Task: estimate the HSE result for Cs2SeI4 (space group I4/mmm).
Answer: theoretical lowest direct bandgap 2.631 eV

Task: estimate the AK13 result for In2AlP2Sb (space group Cm) (remark: doubtful).
Answer: direction-averaged hole mass mh (harmonic mean) 0.486 m0

Q: What does r²SCAN give for Cd4SnTe5 (space group R-3m) (in the Pb4SnTe5 lattice)?
A: The mean nearest-neighbour distance is 3.208 Å and the mean Cd-site bond distance (CN = 6) is 3.243 Å.

Task: estimate the r²SCAN result for CoNiAs (space group P-62m).
Answer: cell volume per atom 12 Å³ per atom

Task: estimate the WC result for CoAg2Cu (space group P4/mmm).
Answer: magnetization M 0.4 μ_B/atom

Task: estimate the PET-OMAD-S (machine-learned potential) result for Cu2CdGeS2Se2 (space group Fmm2) (ε_biax = -3.6% in the (001) plane, all other strains zero).
Answer: minimum optical phonon frequency ω_min at the Γ point (imaginary modes negative) 31.34 1/cm

Task: estimate the r²SCAN+D3(BJ)-ATM result for cubic ReO3 (space group Pm-3m) (+1% uniaxial strain along [111]).
Answer: ρ0λ within the basal plane 13.13 10⁻¹⁶ Ω m², ρ × λ parallel to the c axis 12.79 10⁻¹⁶ Ω m², strain energy Es 0.840 meV per atom and longitudinal stress in uniaxial tension (+) or compression (−) 2.056 GPa

Task: estimate the SCAN+rVV10 result for ordered Al0.5In0.5N (space group Pmn21).
Answer: cell volume per atom 13 Å³ per atom

Task: estimate the HSE result for BaAgZn2Ga (space group Imm2).
Answer: ΔEf -0.3 eV per atom

Q: What does GGA-PBEsol give for RhPdNi2Ge2 (space group P4mm)?
A: The minimum optical phonon frequency ω_min at the Γ point (imaginary modes negative) is 107.6 1/cm, the phonon-limited basal-plane resistivity at 300 K is 20.67 μΩ cm, the c-axis electron-phonon resistivity at 300 K is 20.46 μΩ cm, the e-ph coupling constant is 0.214 and the electron mean free path at 300 K is 8.365 nm.

Q: What does LDA give for Cu3BiS4 (space group P-43m) (remark: without LO-TO splitting)?
A: The top zone-centre optical mode is 306 1/cm.

Task: estimate the MACE-MPA-0 (machine-learned potential) result for epsilon-iron monosilicide.
Answer: minimum optical phonon frequency ω_min at the Γ point (imaginary modes negative) 181.1 1/cm

Q: What does PET-OMAD-S (machine-learned potential) give for Na2CaHfTe4 (space group P2/m) (-1.6% biaxial strain parallel to (001))?
A: The minimum optical phonon frequency ω_min at the Γ point (imaginary modes negative) is 45.16 1/cm.

Task: estimate the GGA-PBEsol result for Ga2AlSb3 (space group I-4m2) ([100] axis strained uniaxially by +1.2%) (remark: without LO-TO splitting).
Answer: top zone-centre optical mode 324 1/cm

Q: What does HSE give for ordered BaZn0.75Hg0.25As (space group P1) (in the Ca4Zn3HgAs4 lattice)?
A: The theoretical lowest direct bandgap is 0.780 eV.

Q: What does GGA-PBEsol give for Sn2GeSi9 (space group P3m1)?
A: The density of electronic states g(E) within roughly 0.4 eV on either side of the Fermi level is 0.134 states/eV per atom.

Task: estimate the GGA-PBEsol result for AgAlSiS4 (space group I-4).
Answer: conduction-band effective mass 0.41 m0

Task: estimate the GW (G₀W₀@r²SCAN) result for Sr3Ga2O6 (space group I4/mmm).
Answer: theoretical lowest direct bandgap 3.704 eV

Q: What does SCAN give for strontium metaniobate (space group C2/m) (remark: doubtful: it includes the strain energy of another functional's geometry)?
A: The ΔEf is -3.0 eV per atom.

Task: estimate the GGA-PBEsol result for AgAl2O3Br (space group Cm) (on the lattice of AgAl2O3I) (remark: without LO-TO splitting).
Answer: top zone-centre optical mode 843 1/cm

Q: What does HSE give for CuCd (space group Pnma)?
A: The cell volume per atom is 16 Å³ per atom.

Task: estimate the SOGGA result for Sc2RuPt (space group P4/mmm) (+3% biaxial strain parallel to (100)) (remark: doubtful).
Answer: density of electronic states g(E) within roughly 0.2 eV on either side of the Fermi level 0.247 states/eV per atom and avg. Fermi velocity vF 4.980 10⁵ m/s

In the lab, unstrained C (diamond, Fd-3m) shows a highest zone-centre phonon of 1333 cm⁻¹ (single crystal, confocal micro-Raman).
Q: What does r²SCAN give for diamond (carbon) ([111] axis strained uniaxially by -2.4%) (remark: without LO-TO splitting)?
A: The top zone-centre optical mode is 1397 1/cm.

Q: What does HSE give for CaMg6Sc (space group P-6m2)?
A: The theoretical band gap Eg is 0.0 eV.